Computed values

We ran PET-OMAD-S (machine-learned potential) on In<sub>2</sub>AsSb in No. 166 (+1% biaxial strain in the (10-10) plane) and found that its volume per atom is 25.2 Å³/atom.
When zinc germanium nitride in No. 187 is calculated with PET-OMAD-S (machine-learned potential), the isotropic shear modulus μ (Hill approximation) is 61.86 GPa, the VRH Young's modulus is 165.5 GPa, the elastic constant C<sub>11</sub> is 228.2 GPa, the elastic constant C<sub>12</sub> is 166.4 GPa, the elastic constant C<sub>13</sub> is 118.2 GPa and the elastic constant C<sub>33</sub> is 272.1 GPa.
When TaVSe<sub>5</sub> in No. 107 (at 0.5 GPa) is calculated with PBE, the volume change is -1.397 %.
When an atomically thin sheet of Pb<sub>3</sub>ICl<sub>5</sub> is calculated with revPBE, the computed E<sub>g</sub> (direct) is 3.018 eV.
When W4Mo3 in Fmmm is calculated with EAM (force field), the isotropic shear modulus μ (Hill approximation) is 142.7 GPa, the VRH Young's modulus is 368.6 GPa, the Poisson's ratio (Voigt–Reuss–Hill average) is 0.291, the longitudinal sound velocity v<sub>l</sub> (polycrystalline) is 5.626 km/s, the transverse wave speed c<sub>T</sub> in a polycrystalline solid is 3.052 km/s and the Θ<sub>D</sub> (elastic) is 403.7 K.
We ran rev-vdW-DF2 on WNbP2Br2 in P-6m2 (+0.8% biaxial strain parallel to (0001)) and found that its unit-cell edge length a is 3.295 Å, its c is 12.47 Å, its density is 7.062 g/cm3, its ⟨d<sub>NN</sub>⟩ is 2.563 Å, its shortest Br–X distance (X in the first shell) is 2.665 Å and its longest Br bond length in the first coordination shell is 2.665 Å.
We ran vdW-DF-cx on BaCaTi<sub>2</sub>O<sub>6</sub> in No. 225 and found that its computed E<sub>g</sub> (direct) is 1.813 eV.
When In5N2Sb3 in I-4m2 is calculated with PBE, the volume per atom is 26.9 Å³/atom.
When AgGaSSe in Cc is calculated with PBE (remark: doubtful: it includes the strain energy of another functional's geometry), the formation energy from the elements is -0.46 eV atom⁻¹.
We ran PBEsol on LuFe<sub>2</sub>B<sub>2</sub>C in No. 139 and found that its DOS within ~0.2 eV of E<sub>F</sub> is 0.456 states/eV per atom, its spin polarization around the Fermi energy is -59.69 %, its maximum atom-resolved spin moment is 1.611 μ_B, its intraband plasma frequency ω<sub>p</sub> (isotropic average) is 3.959 eV, its ħω_p,ab is 3.932 eV and its c-axis Drude plasma frequency is 4.013 eV.
When LaCo9In2 in P4/mbm is calculated with PBE, the net magnetization is 0.99 μ_B/atom.
We ran PBEsol on tetragonal perovskite SRO in No. 140 (+1.2% uniaxial strain along [100]) and found that its DOS within ~0.2 eV of E<sub>F</sub> is 0.561 states/eV per atom, its spin polarization around the Fermi energy is -19.88 %, its maximum atom-resolved spin moment is 1.081 μ_B, its energy difference ΔE with respect to the unstrained lattice is 0.938 meV/atom and its σ<sub>uniaxial</sub> (tensile > 0) is 2.221 GPa. Experiment gives SrRuO3 (Pnma) an ordered moment of 1.4 μB (for Ru, at a low temperature, by neutron diffraction, on a powder).
When a sheet of GeTe (+1% biaxial strain in its plane) is calculated with PBEsol, the electron affinity χ is 3.47 eV.
We ran PBEsol on an atomically thin sheet of tin(II) sulfide (+0.8% uniaxial strain along a shortest lattice vector) and found that its ionisation energy is 4.49 eV.
When 4H-Au in P63/mmc is calculated with EAM (force field), the wavenumber of the lowest-lying optical phonon at the Brillouin zone centre (negative if imaginary) is 34.07 cm-1.
We ran PBEsol on In3ScO6 in R3 (-3% biaxial strain in the (0001) plane, other dimensions held) and found that its computed band gap E<sub>g</sub> is 2.24 eV.
We ran MACE-MPA-0 (machine-learned potential) on BaSrPb<sub>2</sub>O<sub>6</sub> in No. 225 and found that its isotropic shear modulus μ (Hill approximation) is 54.71 GPa, its VRH Young's modulus is 139.6 GPa, its elastic constant C<sub>11</sub> is 203.5 GPa, its elastic constant C<sub>12</sub> is 53.74 GPa, its elastic constant C<sub>44</sub> is 44.26 GPa and its Poisson's ratio (Voigt–Reuss–Hill average) is 0.276.
We ran r2SCAN on a sheet of TiSTe (on the lattice of HfSTe) (remark: doubtful) and found that its work function Φ is 5.39 eV.
We ran PBEsol on Ru3Rh in P-6m2 and found that its wavenumber of the lowest-lying optical phonon at the Brillouin zone centre (negative if imaginary) is 129.4 cm-1.
We ran PBEsol on HfTiGe2 in P21/m and found that its formation energy from the elements is -0.69 eV atom⁻¹.
We ran PBE on SrCuSb in No. 194 and found that its volume per atom is 26.6 Å³/atom.
We ran PBEsol on CdAlInTe<sub>4</sub> in No. 82 and found that its density is 5.521 g/cm3, its ⟨d<sub>NN</sub>⟩ is 2.690 Å, its unit-cell edge length a is 6.130 Å, its c is 12.24 Å and its ⟨d<sub>NN</sub>⟩ (In site, 4-fold coordination) is 2.816 Å.
When InLi<sub>3</sub>S<sub>2</sub> in No. 67 is calculated with PBEsol, the density is 2.196 g/cm3, the ⟨d<sub>NN</sub>⟩ is 2.361 Å, the unit-cell edge length a is 6.985 Å, the lattice parameter b is 9.104 Å, the c is 9.501 Å and the average distance from the S site to its first coordination shell is 2.348 Å.
We ran AM05 on YSc4In2N7 in R3m and found that its computed band gap E<sub>g</sub> is 0.68 eV.